PET-OMat-S (machine-learned potential) run on Al2InPAs2 [#156], -2.25% uniaxial strain along [1-100] finished: V/N = 24.2 Å³/atom
MACE-MPA-0 (machine-learned potential) run on cubic perovskite CsCdBr3 [Pm-3m] finished: V/N = 36.0 Å³/atom [experiment: volume = 30.28 Å³/atom (diffraction)]
BLYP run on RuTaCN [#156] (remark: doubtful: this method may have relaxed the cell to another structure than the given one) finished: V/N = 13.1 Å³/atom
PBEsol run on LiAsF6 [#148] (remark: without LO-TO splitting) finished: top zone-centre optical mode = 665 cm^-1 [experiment: highest zone-centre phonon = 712 cm⁻¹ (powder, infrared absorption)]
BKS (force field) run on stishovite (SiO2) [#136], -1% uniaxial strain along [110] finished: V/N = 7.6 Å³/atom [experiment: unstrained SiO2 (P42/mnm): volume = 7.75 Å³/atom (diffraction)]
PBEsol run on CsCl-type CaPd [Pm-3m] finished: density of electronic states g(E) within roughly 0.2 eV on either side of the Fermi level = 0.392 states/eV per atom, Fermi velocity averaged over the Fermi surface = 6.401 10⁵ m/s, polycrystalline shear modulus in the Voigt-Reuss-Hill approximation = 20.85 GPa, VRH-averaged elastic modulus E = 56.30 GPa, C11 = 78.67 GPa, C12 = 54.56 GPa
SevenNet-0 (machine-learned potential) run on VNbCN [#156] (remark: without LO-TO splitting) finished: top zone-centre optical mode = 593 cm^-1
LDA run on rock salt CaS, -0.75% biaxial strain in the (001) plane (remark: doubtful) finished: effective mass of electrons = 0.38 m_0
PBE run on fcc Ag finished: Fermi velocity averaged over the Fermi surface = 13.88 10⁵ m/s
r2SCAN run on In2Au [#225], +0.8% biaxial strain in the (001) plane finished: basal-plane resistivity due to electron-phonon scattering at 300 K = 7.964 micro-ohm cm, ρ_c (phonon-limited, 300 K) = 8.286 micro-ohm cm, electron-phonon coupling strength λ = 0.419, electron mean free path at 300 K = 14.77 nm [experiment: unstrained In2Au (Fm-3m): resistivity = 8 μΩ cm (295 K, quoted from Jan et al.), resistivity = 6.3 μΩ cm (273 K)]
r2SCAN run on PtK2Br4 [#123], -2% biaxial strain in the (001) plane (remark: doubtful) finished: direction-averaged hole mass m_h (harmonic mean) = 3.396 m_0
PBEsol run on InGaAs2 [#115] (remark: without LO-TO splitting) finished: top zone-centre optical mode = 250 cm^-1
PBE run on α-Li2O finished: V/N = 8.6 Å³/atom [experiment: volume = 8.26 Å³/atom (diffraction)]
PBEsol run on CsCl-type AlRu, +0.8% uniaxial strain along [110] finished: electrical resistivity at 300 K = 6.8 micro-ohm cm [experiment: unstrained AlRu (Pm-3m): resistivity = 14.3 μΩ cm (polycrystal, 300 K, van der Pauw)]
PET-OMat-S (machine-learned potential) run on KNaTe [P4/nmm] finished: formation energy per atom = -1.01 eV per atom
PBEsol run on scheelite-type MoSrO4 finished: B_0 = 72 GPa [experiment: bulk modulus = 73 GPa]